Calculations on a sheet of gallium(II) sulfide (at the lattice parameters of GaSe) with rev-vdW-DF2 yield a valence band maximum below the vacuum level of 6.04 eV.
With GGA-PBEsol, we obtain for fcc rhodium a C44 of 206.7 GPa, a νH of 0.254, an aggregate compressional wave velocity VP of 6.419 km/s, a transverse sound velocity vt of the polycrystalline aggregate of 3.684 km/s and a θD from the mean sound velocity of 511.3 K. When it is measured, the C44 is 184.1 GPa (single crystal, 300 K), the Poisson's ratio is 0.26 (fcc, 293 K), the longitudinal speed of sound is 6.194 km/s (298 K), the transverse speed of sound is 3.64 km/s (polycrystal) and the Debye temperature is 512 K (compiled low-temperature limit).
With GGA-PBEsol, we obtain for WTiSe5 (space group I4mm) a mean atomic volume of 37.1 Å³ per atom.
Calculations on alpha-quartz silica with PET-MAD-S 1.6+D3(BJ) (machine-learned potential) yield a mean atomic volume of 12.4 Å³ per atom. In the lab, it shows a volume of 12.58 Å³/atom (diffraction).
Calculations on mawbyite (H2PbFe2As2O10) with GGA-PBE yield a mean atomic volume of 12.0 Å³ per atom. As measured, it has a volume of 11.50 Å³/atom (diffraction).
Calculations on CdCs3Cl5 (space group I4/mcm) with GGA-PBEsol yield a bulk modulus B of 13 GPa.
With HSE06@PBE, we obtain for BaZrO3 (space group I4/mcm) (-1% uniaxial strain along [001]) a computed band gap Eg of 5.08 eV. Measurements on unstrained BaZrO3 (perovskite, Pm-3m) find a band gap of 5.0 eV (powder, optical spectroscopy).
Calculations on SnZrS2Se2 (space group P-3m1) (at the lattice parameters of ZrTiS2Se2) with GGA-PBEsol yield an electronic DOS in a window of about ±0.2 eV centered on the Fermi energy of 0.131 states/eV per atom.
Calculations on PbVO2Se (space group P4/mmm) with LDA yield a net magnetic moment μ of 0.20 Bohr magnetons per atom.
With r²SCAN, we obtain for CsCl-type AuY an electronic DOS in a window of about ±0.2 eV centered on the Fermi energy of 0.531 states/eV per atom, an average Fermi velocity of 6.774 10⁵ m/s, a VRH shear modulus G of 35.87 GPa, an E_VRH of 95.47 GPa, a C11 of 142.9 GPa and a C12 of 69.52 GPa.
Calculations on Ni6CoMn (space group R-3m) with GGA-PBEsol yield an electronic DOS in a window of about ±0.2 eV centered on the Fermi energy of 1.352 states/eV per atom, a DOS spin polarization near EF of -37.09 % and a maximum local spin moment of 2.984 Bohr magnetons.
With GLLB-SC, we obtain for defect stannite zinc indium selenide a computed band gap Eg of 1.74 eV. Experimentally, ZnIn2Se4 (I-42m) has a band gap of 1.82 eV (film, 293 K, optical absorption).
With GGA-PBEsol, we obtain for Zr2BiAuO6 (space group P4/mmm) (P = 1.5 GPa) a volume strain εV of -0.876 %.
With SevenNet-0 (machine-learned potential), we obtain for MoZrN2 (space group P-6m2) a heat of formation of -1.00 eV per atom.
With PET-MAD-S 1.6 (machine-learned potential), we obtain for HgCsBr3 (space group Pm-3m) (-1% axial strain in the [111] direction) an E_strained − E_unstrained of 0.336 meV atom⁻¹ and a σ (uniaxial, tension positive) of -0.299 GPa.
Calculations on ordered Ge0.5Sn0.5O2 (space group P-4m2) with HSE06@PBE yield a computed minimum direct band gap of 2.461 eV.
With LDA+U, we obtain for calcite-type manganese carbonate (under biaxial strain of -0.5% in the (10-10) plane) a net magnetic moment μ of 0.00 Bohr magnetons per atom.
With GGA-PBE, we obtain for Zr2Sr2OSe5 (space group Amm2) a CBM effective mass of 0.51 m_0.
With MACE-MPA-0 (machine-learned potential), we obtain for MgGeN2 (space group R3m) (+0.75% biaxial strain in the (0001) plane) an E_strained − E_unstrained of 1.283 meV atom⁻¹ and an avg. in-plane stress (+ = tension) of 2.159 GPa.
With PBE+D3(BJ), we obtain for ordered GaSe0.75S0.25 (space group P3m1) a heat of formation of -0.60 eV per atom.
With GGA-PBEsol, we obtain for Hf3Si3N8 (space group R3) a static dielectric constant κ of 19.1.
Calculations on cubic strontium hafnate (space group Pm-3m) with r²SCAN yield a mean atomic volume of 13.8 Å³ per atom.
With PBE0@PBE, we obtain for a sheet of BiSbSe3 (both in-plane lattice constants changed by +1.5%) (remark: doubtful) an electron affinity (EA) of 4.78 eV.
With HSEsol, we obtain for Zn3S2Se (space group P3m1) (P3m1 ordering, 17% unlike pairs) a computed band gap Eg of 2.53 eV.
With r²SCAN, we obtain for c-boron nitride (P = 3 GPa) an orientationally averaged electronic relative permittivity εr,∞ of 4.447, a polarization-averaged long-wavelength refractive index of 2.109 and a birefringence Δn (ne − no) of 0.000. Experimentally, BN (hexagonal layered (hBN), P63/mmc) at ambient pressure has a size of the birefringence of 0.9 (single crystal, at 250 nm, optically negative, imaging spectroscopic ellipsometry). Experimentally, BN (zincblende, F-43m) at ambient pressure has an electronic permittivity of 4.5 and a refractive index of 2.117 (visible range).
With GGA-PBE, we obtain for rutile tin dioxide (space group P42/mnm) a heat of formation of -1.64 eV per atom. When it is measured, the formation enthalpy is -580.7 kJ/mol (tetragonal, 298 K).
Calculations on GeSc2S2Te2 (space group Cm) (at 4 GPa) with r²SCAN yield a lattice parameter a of 12.32 angstrom, a lattice constant b of 5.535 angstrom, a c of 10.93 angstrom, a volumetric mass density of 4.809 g cm⁻³ and a mean nearest-neighbor separation of 2.558 angstrom.
With GGA-PBEsol, we obtain for ordered Sn0.5Ge0.25Si0.25O2 (space group Cmmm) (+0.75% axial strain in the [010] direction) (remark: doubtful: the differences between the cells may be largely numerical noise or rounding) a mh* (harmonic average over directions) of 1.380 m_0.
Calculations on BaPbO3 (space group Imma) (-0.5% uniaxial strain along [100]) with GGA-PBEsol yield a lowest zone-center optical phonon frequency (negative if imaginary) of 67.98 cm⁻¹.
Calculations on Ni3Fe2Mn (space group P2/m) (under biaxial strain of -0.75% in the (001) plane) with SevenNet-l3i5 (machine-learned potential) yield a mean atomic volume of 11.2 Å³ per atom.
With GGA-PBEsol, we obtain for cadmium sulfate (space group I-4) a static dielectric constant κ of 5.4.
Calculations on alpha-Sr3P2O8 with r²SCAN yield a mean atomic volume of 12.8 Å³ per atom. In experiments on it, the volume is 12.76 Å³/atom (diffraction).